Computed values

formula	symmetry	system	method	remark	result	experiment
Al3MoHf2	R-3m, #166	-	HSE06	-	density of states within about 0.2 eV of the Fermi level 0.471 states/eV per atom	-
PbSnSi2CGe3	Cm, #8	-	r²SCAN	-	density 5.758 g/cm³; mean distance to the nearest neighbour 2.240 Å; lattice constant a 13.26 Å; lattice constant b 3.931 Å; lattice constant c 6.861 Å; β of the conventional cell 99.25 °	-
MnHg2CdS4	Cm, #8	-	PBEsol	not the ground state	volume 24 Å³/atom	-
Te2Se	R3m, #160	-3% biaxial strain in the (0001) plane, other dimensions held	r2SCAN0	-	calculated band gap 1.2 eV	-
AuPd3	I4/mmm, #139	at 4 GPa	MS1	-	volume 15 Å³/atom	-
Ag2CaGe2	I4/mmm, #139	-2% uniaxial strain along [110]	PBEsol	-	lowest optical phonon at the zone centre (negative if imaginary) 61.95 cm⁻¹	-
NiCuScY	F-43m, #216	-	r²SCAN	-	phonon-limited resistivity at 300 K 24 μΩ cm	-
MoP	P-6m2, #187	-	PBEsol	-	resistivity from phonons at 300 K (in the basal plane) 11.42 μΩ cm; resistivity from phonons at 300 K (along c) 8.331 μΩ cm; electron-phonon coupling constant λ 0.268; electrons' mean free path at 300 K 11.23 nm	-
GeSe2	P63mc, #186	-4.5% biaxial strain in the (0001) plane, other dimensions held	r²SCAN	-	density of states within about 0.2 eV of the Fermi level 0.209 states/eV per atom	-
Ga3NAs2	P3m1, #156	+2.4% biaxial strain in the (10-10) plane	r²SCAN	-	volume 19 Å³/atom	-
galena (PbS)	-	+1% uniaxial strain along [110]	r²SCAN	without LO-TO splitting	highest zone-center phonon frequency 44 cm-1	unstrained PbS (Fm-3m): highest zone-centre phonon 65 cm⁻¹ (at 300 K)
TiLi2N2	P-3m1, #164	+1.2% uniaxial strain along [1-100]	r²SCAN	-	energy relative to the unstrained cell 1.387 meV/atom; uniaxial stress, positive in tension 4.206 GPa	-
anti-Ruddlesden–Popper Bi2Ca4O	-	-	r²SCAN	doubtful: two programs disagree under PBEsol	mean electronic relative permittivity 8.684; long-wavelength refractive index (mean over directions) 2.947	-
wolframite-type NiMoO4	P2/c	+1.2% uniaxial strain along [100]	HSE06	not the ground state	largest spin moment on one atom 1.749 μB; energy relative to the unstrained cell 0.792 meV/atom; uniaxial stress, positive in tension 2.013 GPa	unstrained NiMoO4 (C2/m): ordered moment 1.62 μB (for Ni, 1.5 K, neutron powder diffraction)
alpha-TeO2	P41212, #92	-1% biaxial strain in the (110) plane	r²SCAN	without LO-TO splitting	highest zone-center phonon frequency 778 cm-1	unstrained TeO2 (alpha-TeO2 tetragonal, P41212): highest zone-centre phonon 784 cm⁻¹ (single crystal, polarized Raman)
WTaS2Se2	P3m1, #156	+3% biaxial strain in the (0001) plane, other dimensions held	HSE06+D3(BJ)	-	density of states within about 0.2 eV of the Fermi level 0.358 states/eV per atom; energy relative to the unstrained cell 27.96 meV/atom; mean in-plane stress, positive in tension 7.702 GPa	-
SnHfS2Se2	P3m1	-	HISS	-	calculated band gap 1.5 eV	-
PbNa2GeTeSe3	Cm, #8	-	r2SCAN+rVV10	-	formation energy -0.8 eV/atom	-
RbScIn2I6	R3	-	PBEsol	-	bulk modulus 13 GPa	-
rhombohedral graphite (C)	-	at 1.5 GPa	rev-vdW-DF2	-	volume 8 Å³/atom	C (R-3m) at ambient pressure: volume 8.74 Å³/atom (diffraction)
Zr3TaC2N2	R-3m	-	rev-vdW-DF2	-	formation energy -1.5 eV/atom	-
paramontroseite VO2	Pnma	+2% biaxial strain in the (001) plane, other dimensions held	r²SCAN	-	mean distance to the nearest neighbour 1.858 Å; shortest distance from V to its first shell of neighbours 1.850 Å; longest distance from V to its first shell of neighbours 2.078 Å	-
SnAuBa	P63/mmc, #194	-	r²SCAN	-	density of states within about 0.2 eV of the Fermi level 0.926 states/eV per atom; Drude plasma energy (mean over directions) 4.121 eV; Drude plasma energy (in the basal plane) 4.949 eV; Drude plasma energy (along c) 1.402 eV; resistivity times mean free path, ρλ (mean over directions) 16.13 10⁻¹⁶ Ω m²; resistivity times mean free path, ρλ (in the basal plane) 11.69 10⁻¹⁶ Ω m²	-
NaGeSb	R3m	-	N12	-	formation energy -0.1 eV/atom	-